First-principles data

Compound & Symmetry & Case & lab value & Method & Remark & Result \\
\hline
CdHg$_{2}$Zn$_{2}$S$_{5}$ & I-4m2 & - & - & PBEsol & - & elastic tensor component C$_{13}$ 59.35 GPa; elastic tensor component C$_{33}$ 87.27 GPa; elastic tensor component C$_{44}$ 29.87 GPa; ν$_{H}$ 0.355; longitudinal sound speed in the polycrystalline material 4.029 km s⁻¹; transverse wave speed c$_{T}$ in a polycrystalline solid 1.910 km s⁻¹ \\
CoPdPt2N & P4/mmm & on the lattice of CoPdNi2N & - & PBEsol+DMFT & - & calculated band gap E$_{g}$ 0.0 eV \\
tellurium dioxide (TeO$_{2}$) & Fdd2 & - & TeO2 (P41212): highest zone-centre phonon = 786 cm⁻¹ (at 85 K, by Raman scattering, on a single crystal) & PBEsol & doubtful: it relaxed to a cell whose proportions differ from the given one's by over 8%; without LO-TO splitting & ω$_{max}$(Γ) 702 cm-1 \\
indium disilicate (In$_{2}$Si$_{2}$O$_{7}$) & P2$_{1}$/c & - & In2Si2O7 (C2/m): density = 5112 kg/m³ & r2SCAN & - & ρ 5.057 g/cm^3; average distance from each atom to its closest neighbor 1.713 Å; lattice parameter along the a axis 4.704 Å; b 10.35 Å; unit-cell parameter c 5.410 Å; lattice angle β of the conventional cell 97.03 deg \\
CaZrIr2Al & I-4m2 & - & - & PBEsol & - & formation energy per atom -0.7 eV per atom \\
CaAg4P2 & Cmmm & - & - & PBEsol & without LO-TO splitting & ω$_{max}$(Γ) 399 cm-1 \\
In7P3AsSb3 & R3m & - & - & PBEsol & - & G$_{VRH}$ 23.67 GPa; VRH Young's modulus 61.68 GPa; elastic tensor component C$_{11}$ 86.86 GPa; elastic tensor component C$_{12}$ 37.13 GPa; elastic tensor component C$_{13}$ 30.56 GPa; elastic tensor component C$_{33}$ 98.59 GPa \\
matlockite-type SrFI & - & - & - & r2SCAN & - & formation energy per atom -3.2 eV per atom \\
KNa2Au3SbP & R3m & - & - & PBEsol & - & lowest zone-center optical phonon frequency (negative if imaginary) 40.94 cm-1 \\
Si$_{2}$CGe & Pmm2 & -2.25% strain applied along the [010] axis & - & vdW-DF & - & mean atomic volume 16 A^3/atom \\
ZrCuIn & P63/mmc & on the lattice of ZrAuIn & - & HISS & - & calculated band gap E$_{g}$ 0.0 eV \\
Cu2In2Sn & P-3m1 & - & - & PET-MAD-S 1.6 (machine-learned potential) & - & bulk modulus 69 GPa \\
HfNb2C2 & Immm & - & - & r2SCAN & - & formation energy per atom -0.8 eV per atom \\
anatase-type tin dioxide & - & - & - & PET-OMat-S (machine-learned potential) & - & maximum zone-centre vibrational frequency of the computational cell 698.8 cm-1 \\
SrCuGe$_{3}$ & I4mm & - & - & PBEsol & without LO-TO splitting & ω$_{max}$(Γ) 224 cm-1 \\
cubic Ba2IrZnO6 & No. 225 & at 3 GPa & - & r2SCAN & not the ground state & lowest zone-center optical phonon frequency (negative if imaginary) 125.3 cm-1 \\
Ca$_{2}$Rh & I4/mmm & - & - & SevenNet-0 (machine-learned potential) & doubtful: it relaxed to a cell whose proportions differ from the given one's by over 8% & G$_{VRH}$ 18.96 GPa; VRH Young's modulus 48.91 GPa; elastic tensor component C$_{11}$ 76.30 GPa; elastic tensor component C$_{12}$ 41.10 GPa; elastic tensor component C$_{13}$ 25.44 GPa; elastic tensor component C$_{33}$ 40.36 GPa \\
CsErTe$_{2}$ & R-3m & - & - & PBEsol & not the ground state & average electron speed at the Fermi level 0.534 10⁵ m/s; near-E$_{F}$ spin polarization -86.30 %; largest single-site spin moment (m$_{max}$) 2.657 μB \\
HfZrNb$_{2}$Ge$_{2}$ & I4mm & - & - & PBEsol & - & mean atomic volume 18 A^3/atom \\
ZrO2 & P42/nmc & +3% uniaxial strain along [100], other dimensions held & - & r2SCAN & - & average distance from each atom to its closest neighbor 2.085 Å; minimum first-shell distance around Zr 2.075 Å; longest Zr bond length in the first coordination shell 2.105 Å \\
In$_{2}$SbSe & P4/mmm & - & - & MS-B86bl & - & mean atomic volume 27 A^3/atom \\
MgLa$_{2}$Y & P4mm & - & - & MACE-MPA-0 (machine-learned potential) & - & bulk modulus 32 GPa \\
Ba$_{4}$AsP$_{11}$ & P1 & - & - & HSE06 & without LO-TO splitting & ω$_{max}$(Γ) 478 cm-1 \\
CsRb$_{2}$InBr$_{3}$Cl & Pm & - & - & r2SCAN+rVV10 & - & conduction-band effective mass 0.68 m_0 \\